DFT results

Within PET-OMAD-S+D3(BJ) (machine-learned potential), Al₅PSb₄ (#160) (at 3 GPa) is found to have a volume of 25.2 Å³ per atom. Within HSE06 hybrid DFT, InGeTe₂ (#166) (+3% biaxial strain in the (0001) plane) is found to have a volume of 28.8 Å³ per atom. YAl₃O₆ (#146) (+2.25% uniaxial strain along [0001]) was studied in SCAN+rVV10, where its volume equals 9.6 Å³ per atom. Within rVV10, AuSeO3 (P-1) is found to have a volume of 17.0 Å³ per atom. SrMgIn₂ (#225) was studied in SOGGA11, where its volume equals 30.2 Å³ per atom. Within DFT-LDA, VNi (#123) is found to have a volume of 11.1 Å³ per atom. Within HSE06 hybrid DFT, Ta2NbSn2 (P4/mbm) is found to have a volume of 19.5 Å³ per atom. Within PET-OMat-S (machine-learned potential), LaFeRhSi₂ (#22) is found to have a volume of 17.1 Å³ per atom. Ta5V (P4/mmm) (+3% uniaxial strain along [110]) was studied in r²SCAN+D3(BJ)-ATM, where its volume equals 17.3 Å³ per atom. Lu₂Mg (#194) was studied in SG4, where its volume equals 26.5 Å³ per atom. ScTiMn₄ (#216) was studied in r2SCAN meta-GGA (remark: doubtful), where its volume equals 13.5 Å³ per atom. scheelite CaWO₄ was studied in mBEEF, where its volume equals 13.6 Å³ per atom. Measurements on it find a volume of 13.02 Å³/atom (298 K, diffraction). Ti3B4 (Immm) was studied in r2SCAN meta-GGA, where its volume equals 9.7 Å³ per atom. Within optB88-vdW, HfMoSn₂S₈ (#12) (+1.5% biaxial strain in the (010) plane) is found to have a volume of 23.7 Å³ per atom. TiMoInC (#187) was studied in HSE06 hybrid DFT, where its volume equals 14.5 Å³ per atom. Fr₂AgAsCl₆ (#225) (+2.4% biaxial strain in the (001) plane) was studied in DFT (PBEsol), where its volume equals 28.4 Å³ per atom. Within DFT (PBEsol), AlN is found to have a volume of 10.5 Å³ per atom. Experimentally, it has a volume of 10.43 Å³/atom (diffraction). Within HSE06+D3(BJ), SO₃ (#14) is found to have a volume of 13.3 Å³ per atom. Experiment gives SO3 (P21/c) a volume of 13.78 Å³/atom (diffraction). Within r²SCAN+rVV10, LaPt₂Ag₃ (#191) is found to have a volume of 19.6 Å³ per atom. MoWNb2S4Se4 (Pmm2) was studied in BEEF-vdW, where its volume equals 21.5 Å³ per atom. Within r2SCAN meta-GGA, MgPbP2 (I-42d) is found to have a volume of 26.4 Å³ per atom. WZrC2 (P-6) was studied in PET-OMat-S (machine-learned potential), where its volume equals 12.4 Å³ per atom. La₂Y₂TeSe₃At₄ (#8) was studied in HSE06+D3(BJ), where its volume equals 35.8 Å³ per atom. Within r2SCAN meta-GGA, Cs₂SiCl₅Br (#107) is found to have a volume of 31.0 Å³ per atom.